[SevenNet-l3i5 (machine-learned potential)] double perovskite barium magnesium tungstate [Fm-3m]: bulk modulus K = 119 GPa [experiment: bulk modulus = 137 GPa (powder, high-pressure equation of state)]